Calculated properties

With r²SCAN+D3(BJ), we obtain for ZnCdCl₂Br₂ (#8) ((100)-plane biaxial strain: +3%, cell clamped out of plane) a calculated minimum direct band gap of 3.718 eV.
With DFT-PBEsol, we obtain for SiO2 (P6422) (-0.8% biaxial strain in the (0001) plane) an out-of-plane strain normal to (0001) of 0.956 %.
Calculations on Sn₂NiAu (#164) (lattice fixed to that of PdNiSn₂) with DFT-PBE yield an average DOS within approximately ±0.2 eV of the Fermi level of 0.404 states/eV per atom and a mean magnitude of the group velocity on the Fermi surface of 7.919 10⁵ m/s.
Calculations on a freestanding sheet of Bi₂Te₃ with HSEsol yield a calculated minimum direct band gap of 1.704 eV.
Calculations on TaP (P-6m2) with optB88-vdW yield a bulk modulus B0 of 198 GPa. As measured, TaP (I41md) has a bulk modulus of 225 GPa (synchrotron XRD in a diamond anvil cell).
Calculations on NbZrHf₂O₈ (#38) (+4.5% shear, axes [001] and [010]) with DFT-r2SCAN (remark: doubtful) yield an average DOS within approximately ±0.4 eV of the Fermi level of 0.299 states/eV per atom.
Calculations on Cs2ClBr (R-3m) with PBEsol+D3(BJ) (remark: without LO-TO splitting) yield a highest Γ-point phonon frequency of 124 1/cm.
With DFT (LDA), we obtain for a freestanding sheet of ordered PtS₀.₅Te₀.₅ (uniaxially strained by -0.5% along a shortest lattice vector) (remark: doubtful) a workfunction of 4.80 eV.
With DFT-PBEsol, we obtain for Co (#225) a bulk modulus B0 of 240 GPa. When it is measured, the bulk modulus is 187 GPa (fcc).
Calculations on ScIn2GaO6 (R3) (-3% biaxial strain in the (0001) plane) with DFT-PBEsol yield a strain energy Es of 23.69 meV atom⁻¹ and a mean in-plane stress (negative in compression) of -11.05 GPa.
Calculations on CuSn3O4 (P4/mmm) with DFT (LDA) yield an average DOS within approximately ±0.2 eV of the Fermi level of 0.504 states/eV per atom and a largest local magnetic moment (spin contribution) of 0.001 Bohr magnetons.
Calculations on InSb (Immm) with DFT-r2SCAN yield a V/N of 27.5 Å3/atom. When InSb (F-43m) is measured, the volume is 34.12 Å³/atom (diffraction).